Within r2SCAN, a (11-20)-oriented surface of molybdenum monophosphide (space group P-6m2, #187) (6.4 Å thick) is found to have a density of states N(E) averaged over approximately EF ± 0.2 eV of 0.682 states/eV per atom.
When CoTe2 (Pnnm) is measured, the volume is 21.60 Å³/atom (diffraction). Within MACE-MPA-0 (machine-learned potential), orthorhombic cobalt ditelluride is found to have a volume per atom of 21.8 A^3/atom.
SnGe4 (space group C2/m, #12) was studied in r2SCAN, where its average distance from Ge to its 4 nearest neighbors equals 2.517 Å.
The point defect Ga_Sn (next to 7 La and 2 Sn) in Sn4La3 (space group P2_1/m, #11) (sublattice concentration 1/16) was studied in MACE-MPA-0 (machine-learned potential), where its energy of substitution equals 0.25 eV.
A sheet of MoW2S3Se3 (space group Cm, #8) (2 ML) was studied in PBE+D3(BJ) (remark: doubtful), where its IP equals 5.29 eV.
Mg3NP (space group Pnma, #62) was studied in PBE, where its incompressibility equals 89 GPa.
Within PBE, a (001)-oriented surface of fcc cobalt metal (14.1 Å thick) is found to have a magnetic moment of 1.75 μB/atom.
Within SevenNet-0 (machine-learned potential), GaAlSc2O6 (space group R3, #146) is found to have a VRH shear modulus G of 79.74 GPa, an aggregate Young's modulus Y (VRH) of 208.1 GPa, a largest normal-mode wavenumber at the simulation cell's Brillouin-zone center of 655.9 1/cm and a ΔE_mix vs. R3c ScAlO3 and R3c ScGaO3 of 2.971 meV per atom.
Within HSE06, a (001)-oriented surface of hafnium titanate (space group P2/c, #13) (5.1 Å thick) is found to have an electron affinity (EA) of 2.69 eV.
A (110)-oriented surface of L10 PdNi (9.4 Å thick) was studied in MEAM (force field), where its surface energy equals 1.72 J m-2.
In experiments on W (Im-3m), the mean surface energy is 2.9 J/m² (crystal-vapour). Within PBE, a (110)-oriented surface of wolfram (space group Im-3m, #229) (4.5 Å thick) is found to have a surface energy of 3.11 J m-2.
AuAl (space group Pnma) was studied in PBEsol, where its density of states N(E) averaged over approximately EF ± 0.2 eV equals 0.235 states/eV per atom.
Within LAK, GaAuLi2 (space group F-43m, #216) is found to have a density of states N(E) averaged over approximately EF ± 0.4 eV of 0.287 states/eV per atom.
GaBi2ScO6 (space group R3, #146) was studied in LDA, where its computed largest Eg near the Fermi energy equals 2.854 eV and its computed gap between the highest occupied and lowest unoccupied levels equals 2.854 eV.
MoSnSe4 (space group P-6m2, #187) was studied in PBE+D3(BJ), where its length of lattice vector a equals 3.511 Å and its length of lattice vector c equals 12.47 Å.
WNbSe4 (space group Cm, #8) was studied in PBE+D3(BJ), where its average spacing between neighboring layers equals 6.216 Å.
Within PBEsol, the point defect S_P (site 1 of 2) in Ni16Mn6P7 (space group Fm-3m, #225) (sublattice concentration 1/7) is found to have an energy of substitution of 0.92 eV.
Al3Pt2Pd2Ge (space group P1, #1) was studied in PBEsol, where its average distance from Pt to its 7 nearest neighbors equals 2.611 Å.
Within vdW-DF-cx, the (010) surface of TiSi (space group Cmmm) (10.5 Å film) (remark: doubtful: it includes the strain energy of another functional's geometry) is found to have a surface energy of 1.54 J m-2.
A (100)-oriented surface of MoW2Nb2 (space group C2/m, #12) (13.2 Å thick) was studied in PBE, where its average nearest-neighbor distance ⟨dNN⟩ equals 2.661 Å, its slab thickness between the outermost nuclei equals 11.42 Å and its shortest interatomic distance d_min equals 2.541 Å.
Within vdW-DF-cx, a (001) film of Co3Fe (~8 Å thick ({111} of the parent cubic lattice), outermost Fe replaced by Al) is found to have a density of states N(E) averaged over approximately EF ± 0.2 eV of 1.210 states/eV per atom, a spin polarisation in the vicinity of the Fermi level of -52.48 % and a maximum site-projected spin moment of 1.478 μB.
Within PBE+D3(BJ), Ga3Se2S (space group Cm, #8) is found to have an average spacing between neighboring layers of 7.890 Å.
A (100)-oriented surface of SnCuAg2 (space group Pmn2_1, #31) (4.6 Å thick) was studied in r2SCAN, where its E_vac − EF equals 4.48 eV.
Within PBEsol, the point defect P_O (site 1 of 2) in SnSiO4 (space group C222_1, #20) (sublattice concentration 1/16) is found to have a total spin magnetic moment of the cell of 1 μB and a maximum site-projected spin moment of 0.377 μB.